| Crystal | Symmetry | System | lab value | Method | Remark | Result |
|---|---|---|---|---|---|---|
| InGa$_{5}$P$_{5}$Sb | P3m1 | - | - | GFN1-xTB (tight binding) | - | bulk modulus 69 GPa |
| RbMgN3O6 | R3 | - | - | r2SCAN | - | volume 12.6 Å³ per atom |
| TiMoPd | P4/nmm | lattice parameters set to VMoPd values | - | optB88-vdW | - | density of states within about 0.2 eV of the Fermi level 0.612 states/eV per atom |
| KAg$_{3}$ZrSe$_{4}$ | P$\bar{4}$3m | ε_[110] = -0.8%, uniaxial | - | HISS | - | computed band gap 2.44 eV |
| In$_{5}$GaSb$_{5}$As | P3m1 | - | - | r2SCAN | - | volume 33.0 Å³ per atom |
| NaAlSbH | P6$_{3}$mc | lattice parameters set to NaAlAsH values | - | HSE06 | - | computed smallest direct gap 3.304 eV |
| WIn2PO8 | Cmmm | - | - | PET-MAD-S 1.6 (machine-learned potential) | - | lowest optical phonon at the zone centre (negative if imaginary) 104.6 cm⁻¹ |
| zinc-blende BN | - | ε_[111] = -1%, uniaxial | unstrained BN (F-43m): volume = 5.91 Å³/atom (diffraction) | PET-OMat-S+D3(BJ) (machine-learned potential) | - | volume 5.8 Å³ per atom |
| LaHfP2 | R-3m | - | - | mBEEF | - | energy of formation -1.50 eV per atom |
| K$_{2}$PdH$_{2}$ | I4/mmm | - | - | PBEsol | doubtful | static permittivity 10.2 |
| Be5Cu | F-43m | - | - | LDA | - | volume 8.1 Å³ per atom |
| MoVC | P21/m | - | MoVC (hexagonal): band gap = 0 eV (a metal, no gap) | r2SCAN | - | computed band gap 0.00 eV |